DFT results

MgGeO₃ (magnesium metagermanate) in C2/m
functional: B3LYP
theoretical widest gap in the density of states around E_F: 4.800 eV
theoretical gap between the highest occupied and lowest unoccupied levels: 4.800 eV
expt.: MgGeO3 (Pbca): optical gap 5.68 eV (polycrystal, 295 K, diffuse reflectance)

ordered Sn₀.₅Ge₀.₅Si₂N₄ in Pm, neutral Si vacancy defect (site 3 of 4), 28-atom cell
functional: GFN1-xTB (tight binding)
remark: doubtful
theoretical widest gap in the density of states around E_F: 1.066 eV